Calculated properties

[HSE06@PBE] ordered In0.25Ga0.75Te [#156], +2% uniaxial strain along [1-100], other dimensions held: calculated smallest direct gap = 0.618 eV
[PET-OMat-S (machine-learned potential)] Ti3SiGe4 [#215]: formation energy = 0.42 eV per atom
[DFT (PBEsol)] 4H-SiC, -1% uniaxial strain along [0001]: calculated smallest direct gap = 3.284 eV [experiment: unstrained SiC (3C, F-43m): smallest direct gap = 6.0 eV (298 K)]
[optB86b-vdW] KThCuS3 [#63] (remark: doubtful: it includes the strain energy of another functional's geometry): formation energy = -1.61 eV per atom
[PET-OMat-S (machine-learned potential)] Ni2HfMnO6 [#146] (remark: not the ground state; without LO-TO splitting): highest zone-center phonon frequency = 655 cm⁻¹
[PET-MAD-S 1.6 (machine-learned potential)] Ba2TiSnO6 [#123], -1.6% biaxial strain in the (100) plane: volume = 13.2 Å³ per atom
[SCAN] GeGa2Te4 [#119]: density of states within about 0.2 eV of the Fermi level = 0.544 states/eV per atom
[DFT (PBE)] V2Fe21P6 [#225]: largest spin moment on one atom = 2.950 μB
[GFN1-xTB (tight binding)] PdNi3Si4 [#6], +2% biaxial strain in the (100) plane (remark: doubtful: it relaxed to a cell whose proportions differ from the given one's by over 8%): energy relative to the unstrained cell = 4.243 meV/atom, mean in-plane stress, positive in tension = 1.929 GPa
[DFT (PBEsol)] B5P3As2 [#160], +3% biaxial strain in the (0001) plane: mean electron effective mass = 0.36 electron masses
[HSEsol] InN, -0.5% uniaxial strain along [0001]: calculated band gap = 0.71 eV [experiment: unstrained InN (wurtzite, P63mc): band gap = 0.7 eV (298 K, approximate)]
[DFT (PBEsol)] BiRu2AsO6 [#146], +0.5% biaxial strain in the (0001) plane: strain normal to the (0001) plane = -0.607 %
[PET-OMat-S+D3(BJ) (machine-learned potential)] CrI2 [#4], +1.5% biaxial strain in the (010) plane: volume = 32.4 Å³ per atom [experiment: unstrained CrI2 (Cmc21): volume = 33.43 Å³/atom (diffraction)]
[DFT (PBEsol)] SnWO5 [Cm], +0.75% biaxial strain in the (001) plane: mean electron effective mass = 1.63 electron masses
[DFT (PBE)] ordered Na0.75Li0.25Br [#215]: mean electron effective mass = 0.41 electron masses
[DFT (PBE)] KNO3 [#160], +1% uniaxial strain along [1-100] (remark: without LO-TO splitting): highest zone-center phonon frequency = 1342 cm⁻¹
[MACE-MPA-0 (machine-learned potential)] ordered W0.5Mo0.5Se2, 2D form (remark: without LO-TO splitting): highest zone-center phonon frequency = 316 cm⁻¹
[DFT (PBE)] BaCaHf2O6 [#123] (remark: doubtful): hole mass (harmonic mean over directions) = 1.205 m_e
[MACE-MPA-0 (machine-learned potential)] TiTaN2 [#166]: elastic constant C44 = 157.7 GPa, Poisson's ratio (Hill average) = 0.334, longitudinal speed of sound in a polycrystal = 6.188 km/s, transverse speed of sound in a polycrystal = 3.091 km/s, elastic Debye temperature = 477.7 K
[optB86b-vdW] CSi3 [R3m]: density of states within about 0.2 eV of the Fermi level = 0.189 states/eV per atom, mean Fermi velocity = 6.454 10⁵ m/s
[PBE+D3(BJ)] Al3B5N8 [#156]: volume = 10.1 Å³ per atom
[DFT (PBE)] Hf2TaSe6, 2D form, +3.2% biaxial strain in its plane: density of states within about 0.2 eV of the Fermi level = 0.398 states/eV per atom, energy relative to the unstrained cell = 19.13 meV/atom, mean in-plane stress, positive in tension = 2.401 N/m
[PET-OMat-S (machine-learned potential)] Pb2BiTaO6 [Amm2], -0.75% biaxial strain in the (001) plane: volume = 18.0 Å³ per atom
[DFT (PBE)] Ce2ZrO6 [#164]: lowest optical phonon at the zone centre (negative if imaginary) = 44.33 cm⁻¹, mean electronic relative permittivity = 7.370, long-wavelength refractive index (mean over directions) = 2.715